[DFT-r2SCAN] MnFCl [#216] (remark: not the ground state): maximum atom-resolved spin moment = 4.492 μB
[DFT-PBE] CaRuO2Se [P4/mmm], at 15 GPa (remark: doubtful): maximum atom-resolved spin moment = 0.265 μB
[LDA (VWN)] Sr2LaRuO6 [#148], biaxially strained by +3% in the (11-20) plane: maximum atom-resolved spin moment = 1.758 μB
[PBE+U] CrAl3O6 [#146]: maximum atom-resolved spin moment = 2.836 μB
[DFT-PBEsol] ZnNi3O4 [#166], biaxially strained by +2% in the (0001) plane: maximum atom-resolved spin moment = 1.288 μB, strain energy = 5.490 meV atom⁻¹, mean biaxial stress (tension positive) = 5.164 GPa
[PBE0] CdMnSe2 [Pm], +1% biaxial strain in the (100) plane: maximum atom-resolved spin moment = 4.487 μB
[PBE+U] Mn2CoPO7 [#8]: maximum atom-resolved spin moment = 3.880 μB
[mBJ] MnTiO3 [#161], biaxially strained by +1.5% in the (0001) plane: maximum atom-resolved spin moment = 4.465 μB; vs measured: unstrained MnTiO3 (R3c): ordered moment = 3.9 μB (for Mn, 2 K, neutron diffraction)
[DFT-PBEsol] LaHo3N4 [#221]: maximum atom-resolved spin moment = 3.840 μB
[DFT-HSE06] K2OsCl4Br2 [Imm2], at 2 GPa: maximum atom-resolved spin moment = 1.603 μB
[PBE+U] NiAs2O4 [P42/mbc]: maximum atom-resolved spin moment = 1.790 μB
[DFT-PBE] MgCdCo2O4 [#6]: maximum atom-resolved spin moment = 2.607 μB
[DFT-PBE] Mg2Mn2Ni11In7 [#12]: maximum atom-resolved spin moment = 3.470 μB
[DFT-PBEsol] La2FeAlO6 [#148], +3% biaxial strain in (0001), no Poisson relaxation (remark: doubtful): maximum atom-resolved spin moment = 2.201 μB, strain energy = 42.53 meV atom⁻¹
[PBE+U] Pb2VReO6 [#12]: maximum atom-resolved spin moment = 2.390 μB
[HSE06@PBE] K2ReCl3Br3 [R3m]: maximum atom-resolved spin moment = 2.204 μB
[DFT-r2SCAN] BaFePO5 [#5]: maximum atom-resolved spin moment = 3.920 μB
[WC] BeCo2O3 [#44], biaxially strained by -3% in the (001) plane: maximum atom-resolved spin moment = 2.039 μB
[DFT-r2SCAN] Cs4BiVCl12 [#166]: maximum atom-resolved spin moment = 0.619 μB
[PBE+U] Pb2CrO4 [#142]: maximum atom-resolved spin moment = 2.670 μB
[PBEsol+U] HfV3O8 [P2/m]: maximum atom-resolved spin moment = 1.096 μB
[DFT-PBE] KCoO2 [#82], +1.5% biaxial strain in (001), no Poisson relaxation: maximum atom-resolved spin moment = 2.198 μB, strain energy = 2.831 meV atom⁻¹, mean biaxial stress (tension positive) = 2.119 GPa
[SCAN] pyrochlore Y2Mn2O7, +1.5% biaxial strain in (001), no Poisson relaxation: maximum atom-resolved spin moment = 2.814 μB
[DFT-HSE06] tetragonal PbVO3: maximum atom-resolved spin moment = 0.718 μB